Computed values

crystal; symmetry; case; method; remark; result; expt.
orthorhombic ordered W0.5Mo0.5Se2; No. 51; freestanding sheet, 1L nanosheet; HSE06@PBE; -; calculated band-gap energy 2.04 eV; W0.5Mo0.5Se2 (monolayer, P63/mmc): optical gap 1.57 eV (monolayer, 300 K, photoluminescence)
monoclinic TaAsP (100) surface; No. 12; film 8.0 angstroms in thickness; GGA-PBE; doubtful: it includes the strain energy of another functional's geometry; γ_surf 1.30 J m⁻²; -
Ge4SSeTe2; Pm; sheet, 1 layer; DFT-LDA; -; E_vac − E_VBM 4.54 eV; -
bronze-phase titanium dioxide (110) surface; -; film 10.7 angstroms in thickness; GGA-PBEsol; -; "mean nearest-neighbour (NN) spacing 1.824 Å; film thickness (nucleus to nucleus) 9.782 Å; minimum atomic pair distance r_min 1.755 Å"; -
rhombohedral CdSnPAs (11-20) surface; No. 160; film 8.5 angstroms in thickness; optB88-vdW; -; calculated band-gap energy 0.31 eV; -
orthorhombic WSeTe; No. 62; freestanding sheet, 2 ML; PBE+D3(BJ); -; "mean nearest-neighbour (NN) spacing 2.597 Å; height difference Δz between the highest and lowest atoms 10.59 Å; average layer-to-layer distance 6.790 Å"; -
rhombohedral ordered CoGe0.25Si0.75; No. 146; Zn(Co) (next to 6 Co, 1 Ge and 6 Si), 1 in every 16 substituted; r²SCAN; -; "unit cell dimension a 6.284 Å; lattice constant c 7.781 Å; average nearest-neighbor distance at the 13-coordinate dopant site 2.594 Å; ΔV/V (per-atom volumes) 1.837 %"; -
CoNiSi4; C2/m; (100) surface, 18.6 Å film; GGA-PBE; -; "mean nearest-neighbour (NN) spacing 2.304 Å; film thickness (nucleus to nucleus) 16.91 Å; minimum atomic pair distance r_min 2.276 Å"; -
AgBiSeS; P2/m; -; HSE; -; calculated band-gap energy 0.74 eV; -
rhombohedral ordered Cd0.2Zn0.8S (11-20) surface; No. 160; film 3.8 angstroms in thickness; DFT-LDA; -; calculated band-gap energy 3.03 eV; Cd0.2Zn0.8S (alloy, F-43m): band gap 3.25 eV (film, 190 nm, optical absorption)
Ta3Pb3SeS5; P31m; -; PET-OMat-S (machine-learned potential); -; "polycrystalline shear modulus in the Voigt-Reuss-Hill approximation 20.09 GPa; isotropic Young's modulus in the Voigt–Reuss–Hill (VRH) scheme 54.43 GPa; maximum zone-centre phonon frequency ω_max of the modelled cell 372.8 cm^-1; mixing energy relative to TaPbSe2 and TaPbS2 in the P-6m2 structure 1.306 meV/atom"; -
hexagonal scandium oxysulfide (Sc2O2S); No. 194; neutral V(Sc), 30 atoms/cell; GGA-PBE; -; "calculated widest DOS gap near the Fermi level E_F 2.072 eV; calculated electronic gap between occupied and empty levels 0.000 eV"; -
lithium iron arsenide (LiFeAs); -; slab cut parallel to the (100) plane, thickness ~8 Å, Ag replacing the outermost Li atoms; DFT-LDA; -; "DOS within ~0.2 eV of E_F 0.770 states/eV per atom; spin polarization around the Fermi energy -42.65 %; maximum site-projected spin moment 2.106 μB"; -
trigonal gallium aluminum nitride (GaAl5N6); No. 157; C(N) (site 1 of 3), 1 in every 18 substituted; TPSS; -; "net μ_spin per cell 1.001 μB; maximum site-projected spin moment 0.298 μB"; -
B6P5N; -; freestanding sheet; GGA-PBE; -; E_vac − E_VBM 5.15 eV; -
CeO2; I41/amd; (100) surface, 8.5 Å film; revPBE+D3(BJ); -; electron affinity χ 3.62 eV; CeO2 (Fm-3m): electron affinity 4 eV (from conduction band minimum versus vacuum)
orthorhombic BaPb intermetallic; No. 63; (010) surface, film 19.4 angstroms in thickness; GGA-PBEsol; -; E_vac − E_F 2.12 eV; -
monoclinic ordered Ga0.8Al0.2As (010) surface; No. 8; film 8.2 angstroms in thickness; GGA-PBE; -; "mean nearest-neighbour (NN) spacing 2.474 Å; film thickness (nucleus to nucleus) 6.640 Å; minimum atomic pair distance r_min 2.449 Å"; -
trigonal zirconium titanium vanadium nitride (ZrTiVN3); No. 156; -; PET-OMat-S (machine-learned potential); -; compression modulus 245 GPa; -
gallium telluride (GaTe); -; freestanding sheet; CHGNet 0.3.0 (machine-learned potential); -; average two-dimensional elastic modulus E_2D 15.72 N/m; -
rhombohedral yttrium orthoaluminate (YAlO3); No. 155; N(O) (next to 2 Al and 2 Y), 8.33% N doping; r²SCAN; -; net μ_spin per cell 0.998 μB; -
CsRb3Na2O6; Pmm2; -; PBE+D3; -; cell volume per atom 20.6 Å³ per atom; -
ordered GaAs0.4Sb0.6; -; slab cut parallel to the (100) plane, ~8 Å thick ({110} of the parent cubic lattice); GGA-PBEsol; -; electron affinity χ 3.99 eV; -
orthorhombic ruthenium niobium oxide (RuNbO4); No. 65; -; r²SCAN; -; DOS within ~0.4 eV of E_F 0.573 states/eV per atom; -
Cd4Se3S; P-43m; -; GGA-PBE; -; compression modulus 47 GPa; -
cubic ordered Ta0.5Nb0.5Co2; No. 216; neutral V(Ta), relative to the pure elements, supercell of 24 atoms; GGA-PBEsol; doubtful: it includes the strain energy of another functional's geometry; defect formation energy 3.24 eV; -
monoclinic yttrium scandium nitride (YSc2N3); No. 12; Si(N) (site 1 of 2), 1 in every 15 substituted; GGA-PBE; doubtful; "net μ_spin per cell 0.107 μB; maximum site-projected spin moment 0.018 μB"; -
Hf6Al2CN; C2/m; -; PET-OMAD-S (machine-learned potential); -; "polycrystalline shear modulus in the Voigt-Reuss-Hill approximation 80.85 GPa; isotropic Young's modulus in the Voigt–Reuss–Hill (VRH) scheme 201.9 GPa; maximum zone-centre phonon frequency ω_max of the modelled cell 589.8 cm^-1; mixing energy relative to Hf3AlN and Hf3AlC in the Cmcm structure -1.191 meV/atom; polycrystalline Poisson's ratio ν (Hill average) 0.249; v_L (polycrystal) 4.596 km/s"; -
monoclinic KO3Cl; P21/m; (010) surface, 11.2 Å film; GGA-PBEsol; -; γ_surf 0.18 J m⁻²; -
monoclinic aluminum chloride (AlCl3); No. 12; -; r²SCAN+D4; -; enthalpy of formation -1.83 eV per atom; formation enthalpy -704.3 kJ/mol (298.15 K, evaluated thermochemical table)
monoclinic ordered Cd0.75Zn0.25Se0.75S0.25; No. 6; -; revTPSS; doubtful: it includes the strain energy of another functional's geometry; enthalpy of formation -0.57 eV per atom; -
monoclinic ordered HgS0.5Se0.5 (010) surface; No. 8; film 10.6 angstroms in thickness; GGA-PBEsol; -; "mean nearest-neighbour (NN) spacing 2.528 Å; film thickness (nucleus to nucleus) 8.955 Å; minimum atomic pair distance r_min 2.381 Å"; -